DFT (r2SCAN) predicts that rhombohedral intermetallic Pd3Tl (space group R-3m) has a formation energy of -0.2 eV/atom.
DFT (r2SCAN) predicts that hexagonal intermetallic YNiAl (space group P-62m) has a formation energy of -0.6 eV/atom.
r2SCAN+rVV10 gives tetragonal LaC2 (space group I4/mmm) a formation energy of -0.3 eV/atom. In the lab, it shows a formation enthalpy of -17 kcal/mol, or -0.246 eV/atom (298 K).
DFT (r2SCAN) predicts that orthorhombic Cl16 Cu1 F16 K7 Sc8 (space group Fmm2) has a formation energy of -3.1 eV/atom.
DFT (r2SCAN) gives SmPdAs (space group P63mc) a formation energy of -1.3 eV/atom.
r2SCAN+rVV10 predicts that tetragonal GeS2 (space group I-42d) has a formation energy of -0.4 eV/atom. Experimentally, GeS2 (phase not stated) has a formation enthalpy of -125.4 kJ/mol (298 K).
DFT (PBE) gives ZrPS (space group Immm) a formation energy of -1.3 eV/atom.
DFT (r2SCAN) gives orthorhombic SrMgHfO4 (strontium magnesium hafnium oxide) (space group Pmc21) a formation energy of -3.3 eV/atom.
r2SCAN+rVV10 predicts that hexagonal intermetallic CsPt2Pb (space group P63/mmc) has a formation energy of -0.1 eV/atom.
DFT (PBE) gives cubic FeSi (iron silicide) (space group Pm-3m) a formation energy of -0.5 eV/atom. Experiment gives FeSi (P213) a formation enthalpy of -19.2 kcal/mol (298 K, listed as formation energy).
r2SCAN+rVV10 predicts that trigonal LiBiMgCl6 (lithium bismuth magnesium chloride) (space group P312) has a formation energy of -1.7 eV/atom.
r2SCAN+rVV10 gives tetragonal ThPt2Ge2 (thorium platinum germanide) (space group I4/mmm) a formation energy of -0.9 eV/atom.
r2SCAN+rVV10 predicts that rhombohedral Cd2Zr3Se8 (cadmium zirconium selenide) (space group R-3m) has a formation energy of -1.2 eV/atom.
DFT (PBEsol) predicts that S-phase MgCuAl2 has a formation energy of -0.2 eV/atom. Measurements on it find a formation enthalpy of -63.3 kJ/mol.
r2SCAN+rVV10 predicts that cubic intermetallic YWTc2 (space group Fm-3m) has a formation energy of 0.1 eV/atom.
DFT (r2SCAN) predicts that orthorhombic Ba1 Br1 H1 O1 (space group Pnma) has a formation energy of -2.2 eV/atom.